Q: What does HSE06 give for a (0 1 0)-oriented surface of double perovskite Ca<sub>2</sub>AlNbO<sub>6</sub> (t<sub>film</sub> = 8.1 Å)?
A: The calculated E<sub>g</sub> is 4.3 eV.

Q: What does PET-OMAD-S (machine-learned potential) give for substitutional Pt on the Ru site (Pt<sub>Ru</sub>) in Ru<sub>2</sub>GaB (#15) (substitution level 1/12)?
A: The substitution energy E<sub>sub</sub> is 0.0 eV.

Task: estimate the PET-OMAD-S (machine-learned potential) result for Ga<sub>6</sub>NSbP<sub>2</sub>As<sub>2</sub> (#6) (remark: doubtful: the cell and its end members may not have kept one structure).
Answer: ΔH<sub>mix</sub> relative to Ga<sub>6</sub>NP<sub>3</sub>As<sub>2</sub> (Pm) and Ga<sub>6</sub>NSb<sub>3</sub>As<sub>2</sub> (Pm) 16.53 meV/atom

Task: estimate the HISS result for Sb2STe2 (R-3m).
Answer: calculated E<sub>g</sub> 0.6 eV

Q: What does PBEsol give for a (0001)-oriented surface of Mg<sub>3</sub>Hf<sub>3</sub>Zr (#176) (t<sub>film</sub> = 12.3 Å)?
A: The calculated E<sub>g</sub> is 0.0 eV.

Task: estimate the r2SCAN result for a (1 0 0)-oriented surface of ruthenium monoboride (#109) (t<sub>film</sub> = 8.5 Å).
Answer: DOS within ~0.2 eV of E<sub>F</sub> 0.593 states/eV per atom

Task: estimate the MACE-MPA-0 (machine-learned potential) result for a (0 0 1)-oriented surface of CoPd<sub>2</sub> (#12) (t<sub>film</sub> = 11.9 Å).
Answer: surface energy 1.2 J m⁻²

Task: estimate the r2SCAN result for a (1 0 0)-oriented surface of Nb<sub>6</sub>PtGa (#139) (t<sub>film</sub> = 11.9 Å).
Answer: DOS within ~0.2 eV of E<sub>F</sub> 0.967 states/eV per atom

Q: What does r2SCAN give for a neutral vacancy on the Be sublattice (V<sub>Be</sub>) in BeCdSe<sub>2</sub> (#115) (32-atom simulation cell)?
A: The mean outward NN displacement Δr around the defect is 0.056 angstrom and the largest displacement magnitude among host-lattice atoms is 0.107 angstrom.

Task: estimate the HSE06 result for Hf4Ag3PdCu4 (I4mm).
Answer: cell volume per atom 17 Å^3/atom

Q: What does r2SCAN+rVV10 give for Ta<sub>2</sub>Ga<sub>2</sub>O<sub>2</sub>BrCl<sub>7</sub> (#1) (remark: doubtful: it includes the strain energy of another functional's geometry)?
A: The ΔH<sub>f</sub> is -1.7 eV/atom.

Task: estimate the PET-OMat-S (machine-learned potential) result for Co<sub>2</sub>Al<sub>5</sub> (#194).
Answer: ΔH<sub>f</sub> -0.4 eV/atom
In the lab, it shows a formation enthalpy of -70 kcal/mol, or -0.434 eV/atom (hexagonal).

Q: What does r2SCAN give for a neutral vacancy on the Gd sublattice (V<sub>Gd</sub>) in CsGdTe<sub>4</sub> (#125) (relative to the pure elements, supercell of 24 atoms) (remark: doubtful)?
A: The formation enthalpy is 5.8 eV.

Task: estimate the r2SCAN+SOC result for neutral Mo on the Nb site (Mo<sub>Nb</sub>) in ZrNbMoN<sub>3</sub> (#164) (relative to the pure elements, supercell of 48 atoms) (remark: doubtful: it includes the strain energy of another functional's geometry).
Answer: formation enthalpy 1.9 eV

Q: What does HSE06 give for BaCu3InS4 (Ama2)?
A: The calculated maximum bandgap in the neighbourhood of the Fermi energy is 2.032 eV and the calculated energy separation between the highest filled and lowest empty states is 2.032 eV.
In experiments on it, the band gap is 2.02 eV (UV-vis diffuse reflectance).

Task: estimate the HISS+SOC result for a (1 1 0)-oriented surface of Fr<sub>2</sub>NiCl<sub>6</sub> (#225) (t<sub>film</sub> = 3.6 Å).
Answer: E<sub>vac</sub> − E<sub>VBM</sub> 7.9 eV